{"compound": "CoFe2Mn", "space_group": "P2/m", "system": "-2% biaxial strain parallel to (001)", "method": "MEAM (force field)", "volume [Å³ per atom]": 11.4}
{"compound": "VPbS2", "space_group": "P63/mmc", "system": "on the lattice of TaPbS2", "method": "PBEsol", "remark": "doubtful", "density of states within about 0.2 eV of the Fermi level [states/eV per atom]": 0.438}
{"compound": "Fe4NiO8Zn", "space_group": "R3m", "method": "HSE06", "calculated band gap [eV]": 2.37, "experiment": "Ni0.5Zn0.5Fe2O4 (alloy, Fd-3m): optical gap = 2.02 eV (ceramic, direct, sintered at 700 C)"}
{"compound": "IrTe2", "space_group": "C2/m", "system": "biaxially strained by +2% in the (001) plane, cell otherwise fixed", "method": "r²SCAN", "calculated band gap [eV]": 0.00, "experiment": "unstrained IrTe2 (C2/m): band gap = 0 eV (a metal, no gap)"}
{"compound": "AlInN2", "space_group": "P3m1", "system": "biaxially strained by +1% in the (0001) plane, cell otherwise fixed", "method": "PBEsol", "remark": "doubtful", "mean electronic relative permittivity": 6.449}
{"compound": "TaWMo", "space_group": "Fmm2", "system": "+1.6% biaxial strain in the (001) plane, other dimensions held", "method": "LDA", "density of states within about 0.2 eV of the Fermi level [states/eV per atom]": 0.484, "mean Fermi velocity [10⁵ m/s]": 7.679, "energy relative to the unstrained cell [meV/atom]": 14.95, "mean in-plane stress, positive in tension [GPa]": 9.200}
{"compound": "Li2NbO6V", "space_group": "Amm2", "method": "PBE", "energy of formation [eV per atom]": -2.39}
{"compound": "N2TaTi", "space_group": "P4/mmm", "method": "PBE", "density of states within about 0.2 eV of the Fermi level [states/eV per atom]": 0.447}
{"compound": "N5Sc4Y", "space_group": "I4/m", "method": "PET-MAD-S 1.6 (machine-learned potential)", "remark": "without LO-TO splitting", "top optical phonon [cm⁻¹]": 567}
{"compound": "CoCuGeSi", "space_group": "Pmc21", "system": "+2.4% axial strain along [010] at fixed cross-section", "method": "AM05", "density of states within about 0.2 eV of the Fermi level [states/eV per atom]": 0.336, "energy relative to the unstrained cell [meV/atom]": 4.713, "uniaxial stress, positive in tension [GPa]": 4.834}
{"compound": "rock-salt LaS", "space_group": "Fm-3m", "method": "PET-OMAD-S (machine-learned potential)", "longitudinal speed of sound in a polycrystal [km/s]": 4.947, "transverse speed of sound in a polycrystal [km/s]": 2.260, "elastic Debye temperature [K]": 260.4, "experiment": "Debye temperature = 276 K (NaCl type, calorimetric, from specific heat at helium temperatures)"}
{"compound": "Ge3O8Si", "space_group": "C2/m", "system": "-0.8% uniaxial deformation along [001]", "method": "r²SCAN", "longest distance from Ge to its first shell of neighbours [Å]": 1.910, "mean transverse strain [%]": 0.255}
{"compound": "BaI2", "space_group": "Pnma", "method": "PBEsol+D3", "lowest optical phonon at the zone centre (negative if imaginary) [cm⁻¹]": 27.19}
{"compound": "PtSnTe4", "space_group": "P3m1", "method": "PBE+D3(BJ)", "volume [Å³ per atom]": 27.6}
{"compound": "15R-ZnS", "space_group": "R3m", "method": "PBE+D3(BJ)", "remark": "doubtful: it includes the strain energy of another functional's geometry", "energy relative to the P63mc (form 1) structure [meV/atom]": 0.54}
{"compound": "C3HfVW", "space_group": "P-3m1", "system": "at p = 10 GPa", "method": "PBEsol", "density of states within about 0.4 eV of the Fermi level [states/eV per atom]": 0.415}